Computed values

According to PBEsol, In$_{2}$GaP$_{3}$ in I$\bar{4}$m2 has a Debye temperature from elastic wave velocities of 328.0 K.

According to r2SCAN, L12 FeNi$_{3}$ has a Debye temperature from elastic wave velocities of 513.8 K. Experimentally, FeNi3 (phase not stated) has a Debye temperature of 400 K (calorimetric, approximate value, specific heat).

According to PBEsol, NaPb$_{3}$ in P4/mmm has a Debye temperature from elastic wave velocities of 105.7 K.

According to PBEsol, Ge$_{3}$Si$_{3}$N$_{8}$ in R3 has a Debye temperature from elastic wave velocities of 769.2 K.

According to PBEsol, GeSnS$_{4}$ in I$\bar{4}$ has a Debye temperature from elastic wave velocities of 192.0 K.

According to PBEsol, MgCd$_{2}$ZnS$_{4}$ in P3m1 has a Debye temperature from elastic wave velocities of 259.9 K.

At the GFN1-xTB (tight binding) level, SiC in I2$_{1}$2$_{1}$2$_{1}$ shows a Debye temperature from elastic wave velocities of 802.7 K. In experiments on SiC (3C, F-43m), the Debye temperature is 1200 K (300 K).

According to r2SCAN+D3(BJ)-ATM, ZrSi$_{3}$O$_{8}$ in P2/m has a Debye temperature from elastic wave velocities of 962.5 K.

At the PET-OMat-S (machine-learned potential) level, cubic NbN shows a Debye temperature from elastic wave velocities of 443.4 K. Experimentally, it has a Debye temperature of 363 K (calorimetric, heat capacity).

According to r2SCAN, Al$_{4}$PAs$_{2}$Sb in P3m1 has a Debye temperature from elastic wave velocities of 389.3 K.

At the PBE level, bcc Fe in Im$\bar{3}$m shows a Debye temperature from elastic wave velocities of 481.6 K. When Fe (Im-3m) is measured, the Debye temperature is 453 K (calorimetric, heat capacity Debye fit).

At the r2SCAN level, WO3 in Pm-3m shows a Debye temperature from elastic wave velocities of 610.5 K. Measurements on WO3 (phase not stated) find a Debye temperature of 380 K (1 to 55 K, calorimetric, heat capacity).

At the r2SCAN level, hcp Ru in P6$_{3}$/mmc shows a Debye temperature from elastic wave velocities of 573.5 K. Experimentally, it has a Debye temperature of 600 K (hexagonal).

According to PBE, SrPbF$_{4}$ in R$\bar{3}$m has a Debye temperature from elastic wave velocities of 270.2 K.

According to LDA, Cu$_{2}$InGaO$_{4}$ in P2/m has a Debye temperature from elastic wave velocities of 406.9 K.

According to PBE, Zn$_{4}$SeTe$_{3}$ in P3m1 has a Debye temperature from elastic wave velocities of 224.7 K.

According to PBEsol, L10 TiGa has a Debye temperature from elastic wave velocities of 460.0 K.

According to r2SCAN, CuAu-I-type Ga$_{2}$AsSb has a Debye temperature from elastic wave velocities of 302.9 K.

According to MACE-MPA-0 (machine-learned potential), In$_{3}$Ga$_{2}$AlSb$_{6}$ in Cm has a Debye temperature from elastic wave velocities of 208.6 K.

According to PBEsol, GaAl$_{2}$Sb$_{3}$ in P3m1 has a Debye temperature from elastic wave velocities of 271.4 K.

At the PBE level, CaZn$_{3}$O$_{4}$ in Amm2 shows a Debye temperature from elastic wave velocities of 338.5 K.

At the MACE-MPA-0+D3(BJ) (machine-learned potential) level, GaAl$_{2}$BSb$_{4}$ in Pm shows a Debye temperature from elastic wave velocities of 262.6 K.

According to SevenNet-l3i5 (machine-learned potential), ZrSi in Fm-3m has a Debye temperature from elastic wave velocities of 349.5 K.

At the PET-OMat-S (machine-learned potential) level, Ga2AlPAs2 in Imm2 shows a Debye temperature from elastic wave velocities of 364.9 K.

At the SevenNet-l3i5 (machine-learned potential) level, anatase-type ZrO$_{2}$ shows a Debye temperature from elastic wave velocities of 388.1 K.

According to WC, bct Sn in I4/mmm has a Debye temperature from elastic wave velocities of 155.0 K. As measured, Sn (phase not stated) has a Debye temperature of 195 K (calorimetric, low-temperature limit).

At the PET-OMat-S (machine-learned potential) level, In$_{2}$Ga$_{3}$As$_{2}$Sb$_{3}$ in Cm shows a Debye temperature from elastic wave velocities of 233.8 K.

According to PBEsol, GeTe in P6$_{3}$/mmc has a Debye temperature from elastic wave velocities of 241.2 K. In the lab, GeTe (rhombohedral, R3m) shows a Debye temperature of 215.3 K (ceramic, 300 K, from elastic constants, derived from ultrasonic sound velocities).

According to GFN1-xTB (tight binding), PbSi3C4 in Cm has a Debye temperature from elastic wave velocities of 617.7 K.

According to PBE, fluorite-type CuAl$_{2}$ in Fm$\bar{3}$m has a Debye temperature from elastic wave velocities of 480.2 K. Measurements on CuAl2 (I4/mcm) find a Debye temperature of 402 K (single crystal, from elastic constants, pulse-echo-overlap elastic constants at 4.2 K).

According to PET-OMat-S (machine-learned potential), In$_{3}$Al$_{2}$As$_{3}$P$_{2}$ in R3m has a Debye temperature from elastic wave velocities of 298.7 K.

According to MACE-MPA-0 (machine-learned potential), K2TaNbO6 in Fm-3m has a Debye temperature from elastic wave velocities of 609.4 K.